Calculated properties

crystal; space group; system; theory; remark; result; expt.
BiFeO4; P2/c; -; r²SCAN+U; -; "shear elastic modulus 73 GPa; tensile modulus 191 GPa"; -
ScSnY; I4/mmm; -; PBEsol; -; "crystallographic density Dx 5.45 g/cm³; energy relative to competing phases 15 meV per atom; total DOS at the Fermi energy 1.46 per eV per atom"; -
N27Na8Zr18; P-3m1; -; r²SCAN; -; calculated VBM–CBM gap 0.00 eV; -
Nb3O9Y; P2_1; -; r²SCAN; -; volume per atom 12.4 Å3/atom; -
NaO3Re(100) slab; P2_1/m; -; r²SCAN; -; H2 adsorption energy ΔE_ads in the molecular state from r2SCAN -0.11 eV; -
NbXeF7; P-1; -; r²SCAN+rVV10; -; ΔHf -2.46 eV atom⁻¹; -
Ca3OSi; P6_3/mmc; -; HSE06; -; calculated direct band gap 1.31 eV; Ca3OSi (Pnma): band gap = 0.87 eV (powder, diffuse reflectance)
Ba21OSe6S8F12; P-31m; -; r²SCAN; -; ΔHf -3.06 eV atom⁻¹; -
CuLi2Mg2Rb3S5TeZn; Imm2; point defect P_S; r²SCAN+rVV10, against HSE06's band edges; -; "dopant acceptor level above the VBM 0.37 eV; distance of the deepest charge transition level from the closer band edge 0.37 eV"; -
Ba2NNb2O5; Pm; -; r²SCAN; -; bulk modulus B 178 GPa; -
Bi7K3Na3Te14(10-11) slab; R-3; -; r²SCAN+rVV10; -; surface energy γ 0.43 J/m2; -
BiHo3S6; Ia-3; -; r²SCAN; 4f moments left out; net magnetization 0.00 μ_B/atom; -
CdGe3O7; C2; -; HSE06; -; calculated VBM–CBM gap 3.83 eV; -
Be5Pt2Rh4; I4mm; -; LDA; -; ΔHf -0.63 eV atom⁻¹; -
KMgP; P4/nmm; -; HSE06 with spin-orbit coupling; -; "ΔEg (smallest vertical gap minus band gap, HSE06 with SOC) 0.04 eV; spin–orbit lowering of the HSE06 gap Eg 0.02 eV"; -
Nb3AlSi2Sb3; Pmmn; -; r²SCAN+rVV10; -; net magnetization 0.00 μ_B/atom; -